{"formula": "AgO", "sg": "P42/mmc", "case": "-1.6% biaxial strain in the (001) plane", "xc": "DFT (PBEsol)", "density of states within about 0.2 eV of the Fermi energy [states/eV per atom]": 0.461, "Fermi velocity averaged over the Fermi surface [10⁵ m/s]": 3.477, "total energy per atom referenced to zero strain [meV/atom]": 2.668, "direction-averaged in-plane stress σip (positive for tension) [GPa]": -1.641}
{"formula": "C54-TiSi2", "case": "-1.5% uniaxial strain along [001]", "experiment": "unstrained TiSi2 (Fddd): volume = 14.14 Å³/atom (diffraction)", "xc": "DFT (PBE)", "cell volume per atom [A^3/atom]": 14.0}
{"formula": "Cs2FI", "sg": "R-3m", "xc": "revPBE+D3(BJ)", "E_f [eV atom⁻¹]": -2.20}
{"formula": "ZrRu2CaO6", "sg": "R32", "case": "at 10 GPa", "xc": "DFT (PBE)", "magnetic moment per atom [μB/atom]": 0.13}
{"formula": "Al2Zr4CN", "sg": "P-3m1", "case": "-4.5% uniaxial strain along [11-20], other dimensions held", "xc": "DFT (PBEsol)", "calculated bandgap [eV]": 0.00}
{"formula": "AsF5", "sg": "I4/m", "xc": "GW (G0W0@PBE)", "calculated minimum direct band gap [eV]": 7.870}
{"formula": "Ti2PbBaO6", "sg": "Amm2", "case": "-0.8% uniaxial strain along [001]", "xc": "DFT (PBEsol)", "calculated bandgap [eV]": 2.19}
{"formula": "zincblende GaN", "experiment": "Knoop hardness = 1830 kgf/mm² (zincblende); GaN (P63mc): Poisson's ratio = 0.18 (single crystal, 298 K), transverse speed of sound = 4.444 km/s (single crystal, average of measured single-crystal elastic constants), Debye temperature = 600 K (298 K); GaN (wurtzite, P63mc): longitudinal speed of sound = 8 km/s", "xc": "DFT (PBEsol)", "Hill-averaged Poisson ratio": 0.262, "empirically estimated Vickers hardness [GPa]": 16.09, "polycrystalline longitudinal sound velocity [km/s]": 7.350, "polycrystalline transverse sound velocity [km/s]": 4.174, "θD from elastic constants [K]": 614.5}
{"formula": "MgCNi3", "sg": "Pm-3m", "case": "at 12 GPa", "xc": "DFT (PBE)", "cell volume per atom [A^3/atom]": 10.5}
{"formula": "ordered W0.6Mo0.4", "sg": "Fmmm", "case": "+2% biaxial strain in the (001) plane", "xc": "revTPSS", "calculated bandgap [eV]": 0.00}
{"formula": "In5GaP2Sb4", "sg": "Cm", "case": "-2% biaxial strain in the (001) plane", "xc": "DFT (PBE)", "unit-cell edge length a [Å]": 22.85, "unit-cell edge length b [Å]": 4.394, "c [Å]": 7.836, "crystallographic density Dx [g/cm3]": 5.320, "average nearest-neighbour interatomic distance [Å]": 2.638, "shortest bond length from In to its first coordination sphere [Å]": 2.550}
{"formula": "Al6S7", "sg": "P21/m", "case": "at 6 GPa", "xc": "DFT (PBEsol)", "density of states within about 0.4 eV of the Fermi energy [states/eV per atom]": 0.116}
{"formula": "ordered Si0.5Ge0.5", "sg": "C2/c", "case": "at 0.5 GPa", "xc": "DFT (PBEsol)", "cell volume per atom [A^3/atom]": 21.3}
{"formula": "ordered In0.25Ga0.75N", "sg": "Pm", "case": "+1% uniaxial strain along [010]", "xc": "SCAN", "cell volume per atom [A^3/atom]": 12.4}
{"formula": "Ni3Pt3CoPd", "sg": "P-4m2", "xc": "DFT-LDA", "cell volume per atom [A^3/atom]": 12.5}
{"formula": "ordered Na0.5Li0.5FeAs", "sg": "P4mm", "xc": "MACE-MPA-0 (machine-learned potential)", "remark": "without LO-TO splitting", "highest optical phonon frequency at Γ [cm^-1]": 249}